First-principles data

compound	space group	system	functional	remark	result	expt.
AlGaTe₂	Cm	+1.5% (001) biaxial strain	HSE06+D3	-	lattice parameter a 7.191 Å; cell parameter along the b axis 12.46 Å; c lattice constant 8.893 Å; calculated density 4.572 g cm⁻³; mean NN distance 2.572 Å; shortest Ga–neighbor distance in the first coordination shell 2.478 Å	-
HfMn2Ni9	P4/mmm	+1.5% uniaxial strain along [100], other dimensions held	hybrid DFT (HSE06)	-	magnetic moment per atom 1.04 μ_B/atom	-
Ni13CoIr2	P4/mmm	-	PBEsol+DMFT	-	calculated E_gap 0.00 eV	-
S₃Ti	P2₁/m	shear strain of +4.5% between the [010] and [001] directions	r2SCAN50	-	calculated direct band gap 3.548 eV	S3Ti (P21/m): optical gap = 1.07 eV (at an unstated temperature, from the photocurrent's spectrum, on interconnected ribbons)
In6N5As	P31m	-2.4% uniaxial strain along [11-20], other dimensions held	DFT (PBEsol)	-	strain energy 5.817 meV atom⁻¹; uniaxial stress (+ tensile, − compressive) -4.402 GPa	-
AgCu₅P	P4/mmm	-1.2% (100) biaxial strain	DFT (r2SCAN)	-	c lattice constant 6.137 Å; calculated density 8.270 g cm⁻³; mean NN distance 2.402 Å; shortest Ag–neighbor distance in the first coordination shell 2.624 Å; maximum distance from Ag to its first-shell neighbors 2.733 Å; strain perpendicular to the (100) plane 1.439 %	-
BaSe₃Ti	Pm3̄m	-	HISS	-	Hill shear modulus 35.55 GPa; Young's modulus E in the Hill approximation 91.57 GPa; elastic stiffness coefficient c11 114.0 GPa; elastic stiffness coefficient c12 51.07 GPa; elastic stiffness coefficient c44 38.57 GPa; Voigt-Reuss-Hill Poisson ratio ν_VRH 0.288	-
NaLiZnS2	P3m1	+1.5% biaxial strain in the (0001) plane, other dimensions held	PET-OMat-S (machine-learned potential)	-	strain energy 2.892 meV atom⁻¹; average in-plane stress (tensile positive) 1.582 GPa	-
HfMn₄Ti₆Zr	I4/mmm	external pressure of 5 GPa	DFT (PBEsol)	doubtful: the average over energy may be far from the value at the Fermi level itself, and can even change the other way	density of electronic states g(E) within roughly 0.4 eV on either side of the Fermi level 1.190 states/eV per atom	-
Al₄Au₂Pd	R3̄m	-	DFT (r2SCAN)	-	heat of formation -0.45 eV/atom	-
AsC₂SbSc₄	P6̄m2	biaxially strained by +1% in the (112̄0) plane, cell otherwise fixed	PET-MAD-S 1.6 (machine-learned potential)	-	strain energy 2.365 meV atom⁻¹; average in-plane stress (tensile positive) 2.157 GPa	-
AgMnS2	P63/mmc	-	WC	-	magnetic moment per atom 0.51 μ_B/atom	-